Simulation summary

When CoNi2Cu3Sn2 (Pm, No. 6) (ε_[100] = +1.5%, uniaxial) is calculated with r²SCAN, the density of states within about 0.2 eV of the Fermi level is 0.570 states/eV per atom, the energy relative to the unstrained cell is 1.040 meV/atom and the uniaxial stress, positive in tension is 1.760 GPa.

We ran r²SCAN on ThAl (Cmcm) (+2.4% uniaxial strain along [100]) and found that its density of states within about 0.2 eV of the Fermi level is 0.928 states/eV per atom, its mean Fermi velocity is 3.680 10⁵ m/s, its energy relative to the unstrained cell is 3.273 meV/atom and its uniaxial stress, positive in tension is 1.839 GPa.

We ran PBEsol+D3(BJ) on Al (Fm-3m) (-1% biaxial strain in the (001) plane) and found that its density of states within about 0.2 eV of the Fermi level is 0.367 states/eV per atom, its mean Fermi velocity is 14.83 10⁵ m/s and its mean in-plane stress, positive in tension is -2.137 GPa.

When Pb2HfNbO6 (P4/mmm, No. 123) (shear strain of +6.75% between the [110] and [001] directions) is calculated with PBE, the density of states within about 0.2 eV of the Fermi level is 0.304 states/eV per atom, the energy relative to the unstrained cell is 4.426 meV/atom and the shear stress is 2.441 GPa.

We ran PBE on EuSnO2Cl2 (P4mm, No. 99) (remark: doubtful) and found that its density of states within about 0.2 eV of the Fermi level is 0.519 states/eV per atom and its spin polarisation near the Fermi level is 66.72 %.

When PtSi4 (P4/nbm, No. 125) (-4.5% strain along the [100] axis, no transverse cell relaxation) is calculated with PBE (remark: doubtful: the k-mesh, or the interpolation on it, may be too coarse), the density of states within about 0.2 eV of the Fermi level is 0.291 states/eV per atom.

We ran PBEsol on ZrTi2PtSi4 (Pm, No. 6) (-0.5% (001) biaxial strain) and found that its density of states within about 0.2 eV of the Fermi level is 0.567 states/eV per atom, its energy relative to the unstrained cell is 0.319 meV/atom and its mean in-plane stress, positive in tension is -0.822 GPa.

When Ba2NbSnO6 (P4/mmm, No. 123) (at 5 GPa) is calculated with PBE, the density of states within about 0.2 eV of the Fermi level is 0.292 states/eV per atom.

We ran PBEsol on BaIn (Pm-3m) and found that its density of states within about 0.2 eV of the Fermi level is 0.848 states/eV per atom and its mean Fermi velocity is 4.891 10⁵ m/s.

When a sheet of MoReS4 (+2.4% biaxial strain in its plane) is calculated with WC, the density of states within about 0.2 eV of the Fermi level is 0.542 states/eV per atom.

We ran PBEsol on ordered Sn0.5Ge0.25Si0.25 (P3m1, No. 156) and found that its density of states within about 0.2 eV of the Fermi level is 0.145 states/eV per atom.

We ran SCAN on CeCu2Ge2 (I4/mmm, No. 139) (remark: doubtful) and found that its density of states within about 0.2 eV of the Fermi level is 1.033 states/eV per atom and its spin polarisation near the Fermi level is 76.40 %.

We ran PBE on Cs2NaCoF6 (Fm-3m, No. 225) (ε_[111] = -0.5%, uniaxial) (remark: doubtful: the average over energy may be far from the value at the Fermi level itself, and can even change the other way) and found that its density of states within about 0.2 eV of the Fermi level is 0.757 states/eV per atom.

We ran optB88-vdW on Ag3Sn (Pm-3m, No. 221) and found that its density of states within about 0.2 eV of the Fermi level is 0.331 states/eV per atom, its shear modulus (Hill average) is 17.76 GPa, its Young's modulus (Hill average) is 49.54 GPa, its elastic constant C11 is 93.28 GPa, its elastic constant C12 is 71.31 GPa and its elastic constant C44 is 24.50 GPa. As measured, Ag3Sn (Pmmn) has a Young's modulus of 75 GPa (nanoindentation).

When ordered PtNiSi0.5Ge1.5 (Pm, No. 6) (ε_biax = +3% in the (001) plane, all other strains zero) is calculated with PBE, the density of states within about 0.2 eV of the Fermi level is 0.366 states/eV per atom, the energy relative to the unstrained cell is 25.23 meV/atom and the mean in-plane stress, positive in tension is 8.246 GPa.

When Ba2MnFeO6 (P4/mmm, No. 123) (+1% (001) biaxial strain) is calculated with r²SCAN, the density of states within about 0.2 eV of the Fermi level is 0.110 states/eV per atom, the spin polarisation near the Fermi level is 77.55 % and the largest spin moment on one atom is 3.136 μB.